Computed values

DFT (LDA) gives Sn3Si7 (R3m) (+0.75% biaxial strain in the (0001) plane) a strain-induced change in total energy of 1.322 meV/atom and an avg. in-plane stress (+ = tension) of 1.242 GPa.
HSEsol gives rhombohedral B2Al2Sb3As (R3m) a calculated E_gap of 0.00 eV.
PBEsol0 predicts that 2H β-CuCNS has a calculated direct gap E_g,dir of 3.973 eV. In the lab, CuCNS (rhombohedral beta-CuCNS, R3m) shows a smallest direct gap of 3.84 eV (film, UV-vis absorption).
DFT-PBEsol gives trigonal Al3As2P (P3m1) a m_h* (harmonic average over directions) of 0.264 m₀.
DFT-PBEsol gives W3MoO12 (I4mm) (at 3 GPa) (remark: doubtful) a m_h* (harmonic average over directions) of 1.637 m₀.
DFT (LDA) predicts that cubic BaTiO3 (Pm-3m) (lattice fixed to that of PbTiO3) (remark: doubtful) has a m_h* (harmonic average over directions) of 1.049 m₀.
DFT-PBE predicts that cubic Sb (Pm-3m) has a ⟨v_F⟩ of 15.94 10⁵ m/s.
DFT (r2SCAN) predicts that Ti2SnSiO8 (Pmmm) (at 4 GPa) has a unit-cell edge length a of 2.935 Å, a lattice parameter b of 6.402 Å, a unit cell dimension c of 6.463 Å, a crystallographic density D_x of 5.066 g/cm^3, a mean nearest-neighbor separation of 1.891 Å and a shortest O–neighbor distance in the first coordination shell of 1.856 Å.
HSE06@PBE predicts that monoclinic HfSnC2 (Cm) (+4.5% shear deformation between [010] and [001]) has a calculated E_gap of 2.56 eV.
HSE06@PBE predicts that Mg2SnSiN4 (I-4) (+1.6% uniaxial strain along [001], other dimensions held) has a calculated E_gap of 3.12 eV.
MACE-MPA-0+D3(BJ) (machine-learned potential) gives rhombohedral Cs2CdS2O6 (R-3m) a frequency of the lowest Γ-point optical mode (negative values denote imaginary frequencies) of 72.05 cm-1.
DFT (r2SCAN) gives monoclinic NaCuV2O6 (C2/c) a magnetization M of 0.00 Bohr magnetons per atom.
MEAM (force field) gives orthorhombic MnFe2CoNi8 (Pmm2) (+1.6% biaxial strain in (010), no Poisson relaxation) a strain-induced change in total energy of 7.046 meV/atom and an avg. in-plane stress (+ = tension) of 6.021 GPa.
PET-OMAD-S (machine-learned potential) gives cubic Mg2AgLi (Fm-3m) (external pressure of 8 GPa) (remark: without LO-TO splitting) a highest Γ-point phonon frequency of 390 cm-1.
DFT (r2SCAN) predicts that SrPbTi2O6 (Pmm2) (+3% shear strain between [001] and [100]) has a strain-induced change in total energy of 2.597 meV/atom and a stress in shear of 2.284 GPa.
PET-OMAD-S (machine-learned potential) predicts that InGa3P4 (R3m) (-3% biaxial strain in the (0001) plane) has a V/N of 20.5 Å³/atom.
DFT-PBE gives a sheet of GeBi2Te4 (+3% biaxial strain in its plane) (remark: doubtful) a conduction band minimum below the vacuum level of 4.72 eV.
DFT-PBEsol gives a two-dimensional structure of WTe2 (isotropic in-plane strain of -0.8%) a work function of 4.37 eV.
DFT-PBE gives orthorhombic CaHgF4 (Cmmm) (remark: doubtful; without LO-TO splitting) a highest Γ-point phonon frequency of 420 cm-1.
PBE+D3(BJ) predicts that trigonal Al3B3N4P2 (P3m1) (remark: doubtful: the cell may not be fully relaxed) has a V/N of 16.0 Å³/atom.
GFN1-xTB (tight binding) predicts that trigonal Si3CGe2 (P3m1) has a D(E) averaged from about 0.2 eV below to about 0.2 eV above E_F of 0.073 states/eV per atom.
r2SCAN+D3(BJ) predicts that rhombohedral ordered In0.5Ga0.5Se (R3m) (external pressure of 2 GPa) has a unit-cell edge length a of 3.832 Å, a unit cell dimension c of 23.90 Å, a crystallographic density D_x of 5.613 g/cm^3, a mean nearest-neighbor separation of 2.532 Å, a shortest Se–neighbor distance in the first coordination shell of 2.473 Å and a first-shell Se bond distance (max.) of 2.596 Å.
DFT-PBE predicts that a two-dimensional structure of HgGaSSe has a mean nearest-neighbor separation of 2.518 Å, a geometric thickness (center to center of the outermost atoms) of 5.628 Å, a unit-cell edge length a of 3.566 Å and an average of the 4 shortest interatomic distances from the Hg site of 2.778 Å.
GFN1-xTB (tight binding) gives rhombohedral Bi2Te3 (R-3m) (+0.8% biaxial strain parallel to (0001)) (remark: without LO-TO splitting) a highest Γ-point phonon frequency of 173 cm-1. In the lab, unstrained Bi2Te3 (R-3m) shows a highest zone-centre phonon of 132.1 cm⁻¹ (Raman).